Simulation summary

DFT-PBEsol run on PdNiSi2 (No. 11) finished: mean distance d_avg of the 10 nearest atoms from the Ni site = 2.523 Å
DFT-PBEsol run on Pd4LaGd (No. 216), -1% biaxial strain in the (001) plane (remark: doubtful) finished: density of states within about 0.2 eV of the Fermi energy = 0.450 states/eV per atom, spin polarization near the Fermi level = -28.03 %
DFT-PBE run on CoCO3 (cobalt carbonate) (No. 167), -1.5% uniaxial strain along [0001] finished: net magnetic moment μ = 0.0 μB per atom
DFT-PBE run on corundum-type In2O3 (R-3c), +0.5% biaxial strain in the (10-10) plane finished: unit cell dimension c = 14.84 Å, density = 6.907 g/cc, ⟨dNN⟩ = 2.160 Å, distance from indium to the closest atom in its first coordination shell = 2.160 Å, largest In–ligand distance in the first coordination shell = 2.298 Å, strain component in the direction normal to (10-10) = -0.451 %; vs lab value: unstrained In2O3 (R-3c): a = 5.483, c = 14.493 Å (powder XRD); unstrained In2O3 (rhombohedral, R-3c): density 7.31 g/cm³ (calculated from the unit cell)
GW (G0W0@PBE) run on ZrNF (zirconium nitride fluoride) (No. 216) finished: calculated VBM–CBM gap = 4.4 eV
EAM (force field) run on PtCoFe2 (No. 65) finished: atomic volume = 12 Å³ per atom
DFT (r2SCAN) run on YCrGe3 (P63/mmc), spins ferromagnetic finished: density of states within about 0.2 eV of the Fermi energy = 0.346 states/eV per atom, spin polarization near the Fermi level = 2.00 %, largest on-site spin moment = 2.145 Bohr magnetons
DFT-PBE run on BiSnAu10 (No. 5), +0.8% uniaxial strain along [100] finished: atomic volume = 19 Å³ per atom